Calculated properties

Calculations on a (10-10) slab of wurtzite cadmium selenide (14.9 Å film) with HSE06@PBE yield a calculated minimum vertical band gap of 1.805 eV. Measurements on bulk CdSe (P63mc) find a band gap of 1.7 eV (300 K).
Calculations on a neutral Al vacancy (6-fold site) in delta-Al3Ni2 (30-atom cell) with PBEsol yield a DOS near E_F (about ±0.4 eV) of 0.341 states/eV per atom.
Calculations on a sheet of α-SnS [Pnma] (1 layer) with vdW-DF-cx yield a calculated bandgap of 1.4 eV. When SnS (Pnma) is measured, the optical gap is 1.81 eV (film, 2 layers, 0.8 nm, optical absorbance).
With PBEsol, we obtain for substitutional W on the Na site in ferroelectric sodium nitrite (1 in 8) a substitutional energy of 2.8 eV.